DFT results

Crystal & Space group & Case & Functional & Remark & Result & experiment \\
\hline
Rb$_2$CuBr$_3$Cl & No. 38 & lattice fixed to that of Rb$_2$AgBr$_3$Cl & LDA+SOC & - & net spin moment 0.1 μ_B/atom & - \\
cubic perovskite BaFeO$_3$ & - & under 3 GPa pressure & WC & - & net spin moment 0.7 μ_B/atom & BaFeO3 (cubic perovskite, Pm-3m) at ambient pressure: saturation moment per atom = 0.7 μB (powder, in a saturating field, magnetisation) \\
4H-SiC & - & +1.5% biaxial strain parallel to (10$\bar{1}$0) & HSE06 & - & computed E$_g$ 2.9 eV & unstrained SiC (4H, P63mc): band gap = 3.23 eV (approximate) \\
HfTiZrNi$_4$Sb$_4$ & No. 82 & - & N12 & - & electron effective mass 0.83 m₀ & - \\
Al$_2$SbAs & No. 115 & - & PET-OMat-S+D3(BJ) (machine-learned potential) & - & orientation-averaged phonon thermal conductivity at room temperature 38.34 W/(m·K); lattice thermal conductivity κ$_⊥$ (normal to c) at room temperature 40.01 W/(m·K); κ$_L$,c(300 K) 35.01 W/(m·K); average lattice thermal conductivity of the isotopically pure crystal at room temperature 38.92 W/(m·K) & - \\
ScHf$_3$Zr$_2$ & No. 189 & - & PBEsol & - & room-temperature resistivity 39 uOhm cm & - \\
GeSi$_7$C$_8$ & No. 216 & - & vdW-DF2 & - & volume per atom 11 Å3/atom & - \\
ScAu$_2$Zn & No. 123 & - & r2SCAN & - & in-plane ρλ product 10.78 10⁻¹⁶ Ω m²; c-axis resistivity scaling figure of merit (ρ$_{0λ}$) 10.40 10⁻¹⁶ Ω m² & - \\
Y$_2$SSeH$_2$ & No. 164 & - & GW (G0W0@HSE06) & - & computed E$_g$ 3.4 eV & - \\
ZnBi$_2$F$_8$ & No. 12 & - & GW (G0W0@HSE06) & - & computed E$_g$ (direct) 7.804 eV & - \\
Si$_4$Ge$_3$Sn & No. 8 & - & PBEsol & - & formation energy from the elements 0.2 eV/atom & - \\
WMo & P21/m & - & TPSS & doubtful: it includes the strain energy of another functional's geometry & total energy with respect to the Cmmm structure 0.55 meV atom⁻¹ & - \\
BaHOCl & No. 186 & - & AFQMC & - & cohesive energy 4.425 eV/atom & - \\
Pt2Pd2Te6SeS & Cm & - & HSE06+D3(BJ) & - & volume per atom 21 Å3/atom & - \\
Ru$_3$NiAl$_4$ & No. 47 & - & PBEsol & - & formation energy from the elements -0.7 eV/atom & - \\
Sc$_3$RuAg$_2$ & No. 123 & -1% strain applied along the [001] axis & HSEsol & without LO-TO splitting & highest optical phonon frequency at Γ 319 cm⁻¹ & - \\
Ba2TiPdO6 & Fm-3m & - & rSCAN & doubtful & electron effective mass 0.35 m₀ & - \\
PbHfO$_3$ & No. 160 & under 10 GPa pressure & MS-B86bl & - & computed E$_g$ 3.1 eV & PbHfO3 (perovskite, Pbam) at ambient pressure: band gap = 3.4 eV (optical measurement) \\
Sn2HfGeP4 & Cm & - & PBEsol & - & computed E$_g$ (direct) 0.674 eV & - \\
Zr4InN2S & P-6m2 & - & LDA & - & DOS within ~0.2 eV of E$_F$ 0.379 states/eV per atom & - \\
Ti$_4$AlO$_2$S & No. 187 & - & HSE12s & without LO-TO splitting & highest optical phonon frequency at Γ 487 cm⁻¹ & - \\
K$_2$TlCl$_3$ & No. 71 & - & PBEsol & without LO-TO splitting & highest optical phonon frequency at Γ 142 cm⁻¹ & - \\
Rb$_2$BaSn$_2$Te$_4$ & No. 12 & lattice fixed to that of Cs$_2$BaSn$_2$Te$_4$ & HSE06 & - & computed E$_g$ (direct) 1.145 eV & - \\
TaSn & No. 198 & - & HSE06 & - & computed E$_g$ 0.0 eV & - \\